DFT results

| Crystal | Symmetry | Case | Functional | Remark | Result | observed |
|---|---|---|---|---|---|---|
| As2AlB3N6 | P3m1 | - | r2SCAN+rVV10 | - | electronic density of states near the Fermi level (within about 0.4 eV) 0.172 states/eV per atom | - |
| NbAlN2 | P3m1 | at 12 GPa | PBEsol | - | a-axis lattice constant 3.069 angstrom; length of lattice vector c 5.512 angstrom; mass density 5.464 g cm⁻³; average nearest-neighbor distance 1.908 angstrom | - |
| cubic zinc sulfide | - | +1.5% biaxial strain in the (110) plane | PET-OMat-S (machine-learned potential) | - | volume 20.6 Å³/atom | unstrained ZnS (F-43m): volume = 20.51 Å³/atom (diffraction) |
| chalcopyrite copper aluminum disulfide | I-42d | +3% uniaxial strain along [100] | PBE | - | average electron effective mass 0.20 m₀ | unstrained CuAlS2 (I-42d): electron mass = 0.12 m_e (single crystal, exciton reflectivity analysis) |
| CsCl-type RbI | Pm-3m | - | GW (G0W0@PBE) | - | theoretical smallest valence-to-conduction band gap at the same k-point 5.696 eV | RbI (rocksalt, Fm-3m): band gap = 6.1 eV |
| SbScSeTe2 | R3m | on the lattice of SbGaSeTe2 | LDA | doubtful | electronic density of states near the Fermi level (within about 0.2 eV) 0.030 states/eV per atom | - |
| YTiGe | P4/nmm | - | PBEsol | - | volume 20.3 Å³/atom | volume = 20.85 Å³/atom (diffraction) |
| W3VS2Se6 | P3m1 | - | PBE+D3(BJ) | - | magnetic moment 0.07 μ_B/atom | - |
| Sc2Pt8GaSb | R3m | - | PBEsol | - | heat of formation -0.59 eV/atom | - |
| PtSSe | C2/m | +4.5% biaxial strain in the (010) plane | optB88-vdW | - | volume 22.1 Å³/atom | - |
| Y3Ni13B2 | P6/mmm | at 4.5 GPa | PBE | - | magnetic moment 0.00 μ_B/atom | Y3Ni13B2 (phase not stated) at ambient pressure: saturation moment per atom = 0.0139 μB (5 K, in 5 T, weak ferromagnetism) |
| PdCo3Ge2Si2 | Pm | - | MACE-MPA-0 (machine-learned potential) | - | heat of formation -0.38 eV/atom | - |
| Li2NbBiSe6 | R-3 | - | r2SCAN | doubtful: it includes the strain energy of another functional's geometry | heat of formation -0.58 eV/atom | - |
| SnSeTe | P63mc | - | rev-vdW-DF2 | - | electronic density of states near the Fermi level (within about 0.2 eV) 0.616 states/eV per atom | - |
| MoReS3Se | P3m1 | - | optB88-vdW | - | electronic density of states near the Fermi level (within about 0.2 eV) 0.409 states/eV per atom | - |
| Ge3Si | C2/m | - | Tersoff (force field) | without LO-TO splitting | maximum zone-center phonon frequency (no LO-TO splitting) 496 cm⁻¹ | - |
| wurtzite cadmium telluride | P63mc | +1% biaxial strain in the (0001) plane, other dimensions held | PBE0@PBE | - | theoretical bandgap energy 2.15 eV | CdTe (P63mc): band gap = 1.47 eV (film, UV-Vis absorption) |
| WMo | Pmmm | -1.5% biaxial strain in the (100) plane | MACE-MPA-0 (machine-learned potential) | - | elastic strain energy 14.23 meV per atom; average of the two in-plane principal stresses (tension taken as positive) -9.780 GPa | - |
| CaMgTe2 | P3m1 | +2.4% biaxial strain in the (0001) plane | revPBE | - | theoretical smallest valence-to-conduction band gap at the same k-point 2.204 eV | - |
| Cr3Si | Fm-3m | - | PET-OMat-S (machine-learned potential) | without LO-TO splitting | maximum zone-center phonon frequency (no LO-TO splitting) 365 cm⁻¹ | - |
| ZrTi2Nb2N5 | R3m | - | PET-OMat-S (machine-learned potential) | without LO-TO splitting | maximum zone-center phonon frequency (no LO-TO splitting) 548 cm⁻¹ | - |
| alpha-PbO2-type GeO2 | Pbcn | - | PBE+rVV10L | - | theoretical smallest valence-to-conduction band gap at the same k-point 1.916 eV | GeO2 (rutile, P42/mnm): band gap = 4.68 eV (10 K, optical absorption) |
| tantalum dioxide | P63/mmc | - | LDA | - | electronic density of states near the Fermi level (within about 0.2 eV) 0.897 states/eV per atom | - |
| stage-1 LiC6 | - | -3% biaxial strain in the (0001) plane | PBEsol | - | electronic density of states near the Fermi level (within about 0.2 eV) 0.157 states/eV per atom; elastic strain energy 59.77 meV per atom; average of the two in-plane principal stresses (tension taken as positive) -38.37 GPa | - |